DFT results

La10OSe14 (I41/acd) was studied in DFT (LDA), where its cell volume per atom equals 25.2 Å³ per atom. Measurements on La10OSe14 (I41/acd) find a volume of 26.70 Å³/atom (293 K, diffraction).
spinel Ga₂O₄Zn (Fd3̄m, #227) was studied in DFT-r2SCAN, where its high-frequency relative permittivity equals 3.81. In the lab, it shows an electronic permittivity of 3.78 (single crystal, infrared ellipsometry).
SmAlO3 (Pnma) was studied in r²SCANh, where its formation enthalpy equals -3.65 eV/atom. Experimentally, it has a formation enthalpy of -1790 kJ/mol (perovskite, 298 K).
CdCl2-type Cl₂Co was studied in r²SCAN+D4, where its formation enthalpy equals -1.06 eV/atom. As measured, it has a formation enthalpy of -313 kJ/mol (CdCl2 type).
Within SCAN, Au₂Sc (I4/mmm, #139) is found to have a length of lattice vector a of 3.516 Å and a cell length c of 8.680 Å. Experimentally, it has a = 3.508, c = 8.725 Å (MoSi2 type).
CdP4 (P21/c) (on the r2SCAN structure) was studied in G0W0@r²SCAN, plus r²SCAN's shift by spin-orbit coupling, where its theoretical bandgap energy equals 1.05 eV. In experiments on CdP4 (P21/c), the band gap is 0.91 eV.
wulfenite (MoO₄Pb) (at the r²SCAN equilibrium geometry) was studied in G0W0@r²SCAN, where its theoretical bandgap energy equals 4.37 eV.
CaC2-type C₂Gd was studied in DFT-r2SCAN, where its energy of cohesion equals 6.73 eV/atom.
β-Na₂S₂ was studied in HSE06+D3, where its formation enthalpy equals -1.02 eV/atom. When Na2S2 (P63/mmc) is measured, the formation enthalpy is -398 kJ/mol (powder, 298.15 K, experimental value quoted from the National Bureau of Standards tables).
skutterudite CoP₃ was studied in r²SCANh, where its cell volume per atom equals 14.1 Å³ per atom. Measurements on it find a volume of 14.33 Å³/atom (diffraction).
double perovskite O₆Sr₂TaY was studied in DFT-r2SCAN, where its high-frequency relative permittivity equals 4.04.
BiO₉SmW₂ (Pnma, #62) was studied in PBE+U, where its cell volume per atom equals 14.6 Å³ per atom. As measured, it has a volume of 14.09 Å³/atom (293 K, diffraction).